Simulation summary

Calculations on Pd3Zn (Pm-3m) with mBEEF yield a V/N of 14.4 Å³ per atom.

Calculations on hexagonal-diamond germanium (P6$_{3}$/mmc, #194) with LDA (remark: without LO-TO splitting) yield a highest Γ-point phonon frequency of 299 cm^-1. In experiments on Ge (P63/mmc), the highest zone-centre phonon is 299 cm⁻¹ (4-layer polytype, powder, Raman).

Calculations on cubic Cu$_{4}$ZnLa (F-43m, #216) with PBEsol yield a DOS within ~0.2 eV of E$_{F}$ of 0.497 states/eV per atom, a Hill shear modulus of 29.46 GPa, an E$_{Hill}$ of 80.92 GPa, an elastic stiffness c11 of 136.7 GPa, an elastic stiffness c12 of 91.19 GPa and an elastic stiffness c44 of 35.03 GPa.

Calculations on orthorhombic ZnCaGe (Cmcm, #63) with HISS yield a DOS within ~0.4 eV of E$_{F}$ of 0.134 states/eV per atom.

With r²SCAN, we obtain for Ba2Ag2AsP (P-6m2) a V/N of 27.0 Å³ per atom.

With PBEsol, we obtain for face-centered cubic platinum (uniaxially strained by +1% along [001]) a DOS within ~0.2 eV of E$_{F}$ of 1.773 states/eV per atom, a ⟨v$_{F}$⟩ of 4.348 10⁵ m/s, an orientationally averaged unscreened plasma frequency of 8.860 eV, an intraband plasma frequency ω$_{p}$ (E ∥ ab) of 8.867 eV, an unscreened plasma frequency along c of 8.848 eV and a directionally averaged resistivity–mean free path product of 3.454 10⁻¹⁶ Ω m². Experimentally, unstrained Pt (Fm-3m) has a plasma energy of 5.1 eV and a plasma energy of 6.6 eV (300 K, infrared Drude fit). Experimentally, unstrained Pt (fcc, Fm-3m) has a plasma energy of 5.15 eV (optical).

Calculations on LaPdGa (Imm2) with HSE06 yield a computed band gap E$_{g}$ of 0.00 eV.

Calculations on monoclinic GaNa$_{4}$I$_{5}$ (C2/m, #12) with PBEsol yield a direction-averaged optical dielectric constant of 4.184 and a static refractive index n(0) averaged over directions of 2.046.

Calculations on hexagonal LaFBr$_{2}$ (P6$_{3}$/mmc, #194) (uniaxially strained by -0.75% along [11-20]) with r2SCAN+rVV10 yield a V/N of 26.6 Å³ per atom.

With vdW-DF-C09, we obtain for tetragonal CdPt$_{5}$ (P4/mmm, #123) a lowest optical phonon frequency at Γ (imaginary shown as negative) of 46.61 cm^-1.

With PBEsol, we obtain for HfZrN2O (I4mm) (remark: without LO-TO splitting) a highest Γ-point phonon frequency of 778 cm^-1.

Calculations on rhombohedral TlKI$_{2}$ (R3m, #160) (uniaxial ε_[11-20] = +4.5%, ε$_{⊥}$ = 0) with HSE06 yield a lowest optical phonon frequency at Γ (imaginary shown as negative) of 28.02 cm^-1.

Calculations on tetragonal Al$_{4}$CuAg$_{2}$ (P4/mmm, #123) with PET-MAD-S 1.6 (machine-learned potential) yield an elastic stiffness c44 of 48.82 GPa, a polycrystalline Poisson's ratio ν (Hill average) of 0.366, a longitudinal wave speed c$_{L}$ in a polycrystal of 4.947 km/s, a polycrystalline shear wave velocity of 2.272 km/s and an elastic-constant Debye temperature T$_{D}$ of 300.6 K.

With LDA, we obtain for RbTaF6 (Fm-3m) a direction-averaged optical dielectric constant of 1.709, a static refractive index n(0) averaged over directions of 1.307 and a birefringence (n$_{e}$ − n$_{o}$) of 0.000.

Calculations on orthorhombic Au$_{4}$CaSr$_{3}$Sb$_{4}$ (Fmm2, #42) with PET-OMAD-S (machine-learned potential) yield a V/N of 27.0 Å³ per atom.

With r²SCAN, we obtain for monoclinic NbTaIn$_{2}$O$_{8}$ (P2, #3) (-1.5% equibiaxial strain in (010)) a lowest optical phonon frequency at Γ (imaginary shown as negative) of 116.1 cm^-1, a direction-averaged optical dielectric constant of 4.639 and a static refractive index n(0) averaged over directions of 2.154.

With rMS-RPBEl, we obtain for BaPbTe2 (R-3m) a V/N of 40.0 Å³ per atom.

Calculations on hexagonal CsC (P-62m, #189) with LDA yield a V/N of 28.9 Å³ per atom.

With HSE06, we obtain for tetragonal Ga$_{2}$La (I4$_{1}$/amd, #141) a V/N of 23.9 Å³ per atom. Measurements on Ga2La (P6/mmm) find a volume of 23.72 Å³/atom (293 K, diffraction).

Calculations on tetragonal Al$_{4}$Pd$_{5}$Zn (P4/mmm, #123) with PET-OMat-S (machine-learned potential) yield a lowest optical phonon frequency at Γ (imaginary shown as negative) of 58.72 cm^-1.

With HSE03, we obtain for cubic AlGaAgRu (F-43m, #216) a DOS within ~0.2 eV of E$_{F}$ of 0.405 states/eV per atom and a ⟨v$_{F}$⟩ of 7.388 10⁵ m/s.

Calculations on hexagonal Al$_{3}$PdZr$_{3}$Ge$_{2}$ (P-62m, #189) with PBEsol yield a unit-cell edge length a of 6.765 angstrom, a cell parameter along the c axis of 3.889 angstrom, a ρ$_{calc}$ of 6.531 g/cm³ and a mean nearest-neighbour (NN) spacing of 2.650 angstrom.

Calculations on trigonal Ge$_{2}$Sn$_{4}$Se$_{5}$Te (P3m1, #156) (-1% equibiaxial strain in (11-20)) with HSE06 yield a computed band gap E$_{g}$ of 0.39 eV.

With PET-MAD-S 1.6 (machine-learned potential), we obtain for tetragonal NbZrSb (I4/mmm, #139) (-1% equibiaxial strain in (100)) a V/N of 21.1 Å³ per atom.